Simulation summary

Calculations on BaCa$_{2}$Br$_{6}$ (P$\bar{3}$1m) (uniaxial strain ∥ [0001]: +2.4%) with DFT (r2SCAN) (remark: without LO-TO splitting) yield a maximum zone-center phonon frequency (no LO-TO splitting) of 212 cm^-1.

Calculations on SrBi$_{2}$O$_{6}$ (P$\bar{3}$1m) ((10$\bar{1}$0) in-plane biaxial strain of +3%) with DFT (r2SCAN) (remark: without LO-TO splitting) yield a maximum zone-center phonon frequency (no LO-TO splitting) of 563 cm^-1.

Calculations on RaGa$_{2}$H$_{6}$ (R3m) with HSE06+D3(BJ) (remark: without LO-TO splitting) yield a maximum zone-center phonon frequency (no LO-TO splitting) of 1828 cm^-1.

Calculations on ordered Rb$_{0.5}$K$_{0.5}$O$_{3}$ (C2/m) with DFT (PBEsol) (remark: without LO-TO splitting) yield a maximum zone-center phonon frequency (no LO-TO splitting) of 1338 cm^-1.

With PET-OMat-S (machine-learned potential), we obtain for CdSnZn$_{2}$Te$_{4}$ (I$\bar{4}$) (remark: without LO-TO splitting) a maximum zone-center phonon frequency (no LO-TO splitting) of 160 cm^-1.

With PET-OMAD-S (machine-learned potential), we obtain for Mg2YSi2 (P4/mmm) (-1.6% biaxial strain in the (001) plane) (remark: without LO-TO splitting) a maximum zone-center phonon frequency (no LO-TO splitting) of 485 cm^-1.

Calculations on lanthanum oxyselenide (I4/mmm) ((001) in-plane biaxial strain of +0.5%) with DFT (PBEsol) (remark: without LO-TO splitting) yield a maximum zone-center phonon frequency (no LO-TO splitting) of 444 cm^-1.

With DFT (PBEsol), we obtain for Ge$_{2}$Si$_{3}$C$_{3}$ (P3m1) (sheared by +4.5% between the [11$\bar{2}$0] and [1$\bar{1}$00] axes) (remark: without LO-TO splitting) a maximum zone-center phonon frequency (no LO-TO splitting) of 804 cm^-1.

With DFT (r2SCAN), we obtain for LaCuSeTe (R$\bar{3}$m) (remark: without LO-TO splitting) a maximum zone-center phonon frequency (no LO-TO splitting) of 184 cm^-1.

With hybrid DFT (HSE06), we obtain for Rb2Ag2SeTe (P-6m2) (-3% biaxial strain in the (10-10) plane, other dimensions held) (remark: without LO-TO splitting) a maximum zone-center phonon frequency (no LO-TO splitting) of 173 cm^-1.

With DFT (PBEsol), we obtain for Na$_{4}$H$_{2}$O$_{2}$BrCl (Pm) (uniaxial strain ∥ [010]: -2%) (remark: without LO-TO splitting) a maximum zone-center phonon frequency (no LO-TO splitting) of 3616 cm^-1.

With DFT (r2SCAN), we obtain for LuSi$_{2}$NbO$_{8}$ (I$\bar{4}$m2) (remark: without LO-TO splitting) a maximum zone-center phonon frequency (no LO-TO splitting) of 1069 cm^-1.

Calculations on YAlCl$_{6}$ (C2) with r²SCAN+D3(BJ) (remark: without LO-TO splitting) yield a maximum zone-center phonon frequency (no LO-TO splitting) of 366 cm^-1.

With hybrid DFT (HSE06), we obtain for Zn$_{2}$BiSbO$_{6}$ (R$\bar{3}$) (remark: without LO-TO splitting) a maximum zone-center phonon frequency (no LO-TO splitting) of 678 cm^-1.

Calculations on cubic calcium hexafluorozirconate (Fm$\bar{3}$m) (under biaxial strain of +2.4% in the (001) plane, other dimensions fixed) with DFT (r2SCAN) (remark: without LO-TO splitting) yield a maximum zone-center phonon frequency (no LO-TO splitting) of 600 cm^-1. Experimentally, unstrained CaZrF6 (Fm-3m) has a highest zone-centre phonon of 637 cm⁻¹ (powder, 295 K, micro-Raman).

With DFT (r2SCAN), we obtain for Ti2Ir2BiSb (P-4m2) (on the lattice of Hf2Ir2BiSb) (remark: without LO-TO splitting) a maximum zone-center phonon frequency (no LO-TO splitting) of 237 cm^-1.

Calculations on cubic Laves phase NbCr$_{2}$ (uniaxial strain ∥ [001]: -1.6%) with DFT (PBEsol) (remark: without LO-TO splitting) yield a maximum zone-center phonon frequency (no LO-TO splitting) of 418 cm^-1.

With DFT (PBEsol), we obtain for palladium silicide (I4/mmm) (remark: without LO-TO splitting) a maximum zone-center phonon frequency (no LO-TO splitting) of 310 cm^-1.

With DFT (r2SCAN), we obtain for Mg$_{2}$GaPN$_{4}$ (Pmn2$_{1}$) (remark: without LO-TO splitting) a maximum zone-center phonon frequency (no LO-TO splitting) of 935 cm^-1.

With rVV10, we obtain for CaMgVI$_{6}$ (P312) (remark: without LO-TO splitting) a maximum zone-center phonon frequency (no LO-TO splitting) of 217 cm^-1.

With hybrid DFT (HSE06), we obtain for wolframite-type magnesium tungstate (P2/c) ((001) in-plane biaxial strain of +1%) (remark: without LO-TO splitting) a maximum zone-center phonon frequency (no LO-TO splitting) of 933 cm^-1. Experiment gives unstrained MgWO4 (wolframite, P2/c) a highest zone-centre phonon of 916.8 cm⁻¹ (298 K, highest Raman-active mode, Ag; infrared modes not listed, Raman spectroscopy).

Calculations on Ca2ZrSnN4 (P2/m) (at 6 GPa) with hybrid DFT (HSE06) (remark: without LO-TO splitting) yield a maximum zone-center phonon frequency (no LO-TO splitting) of 658 cm^-1.

Calculations on AgTlTe (Pnma) with DFT (r2SCAN) (remark: without LO-TO splitting) yield a maximum zone-center phonon frequency (no LO-TO splitting) of 128 cm^-1.

With DFT (PBEsol), we obtain for SrRhNi (Imma) (remark: without LO-TO splitting) a maximum zone-center phonon frequency (no LO-TO splitting) of 214 cm^-1.

Calculations on Ga$_{5}$P$_{2}$As$_{2}$Sb (R3m) ((10$\bar{1}$0) in-plane biaxial strain of +0.5%) with PET-OMAD-S (machine-learned potential) (remark: without LO-TO splitting) yield a maximum zone-center phonon frequency (no LO-TO splitting) of 348 cm^-1.

With DFT (r2SCAN), we obtain for ScCu$_{5}$ (F$\bar{4}$3m) (remark: without LO-TO splitting) a maximum zone-center phonon frequency (no LO-TO splitting) of 352 cm^-1.

With GFN1-xTB (tight binding), we obtain for InGa$_{2}$Al$_{2}$As$_{5}$ (I$\bar{4}$m2) (uniaxial strain ∥ [110]: -3%) (remark: without LO-TO splitting) a maximum zone-center phonon frequency (no LO-TO splitting) of 347 cm^-1.

Calculations on AgCuAl$_{2}$O$_{4}$ (P$\bar{6}$m2) ((0001) in-plane biaxial strain of -2.4%) with LDA+U (remark: without LO-TO splitting) yield a maximum zone-center phonon frequency (no LO-TO splitting) of 863 cm^-1.

Calculations on Cd5S3Se2 (I-4m2) with hybrid DFT (HSE06) (remark: without LO-TO splitting) yield a maximum zone-center phonon frequency (no LO-TO splitting) of 283 cm^-1.

With DFT (PBEsol), we obtain for Al$_{4}$Sb$_{3}$Se (Pmm2) (using the Sc$_{4}$Sb$_{3}$Se cell parameters) (remark: without LO-TO splitting) a maximum zone-center phonon frequency (no LO-TO splitting) of 258 cm^-1.

Calculations on In$_{3}$N$_{2}$As (P3m1) with DFT (PBEsol) (remark: without LO-TO splitting) yield a maximum zone-center phonon frequency (no LO-TO splitting) of 521 cm^-1.

Calculations on ordered Ga$_{0.2}$Al$_{0.8}$N (R3m) (4 GPa) with DFT (r2SCAN) (remark: without LO-TO splitting) yield a maximum zone-center phonon frequency (no LO-TO splitting) of 885 cm^-1.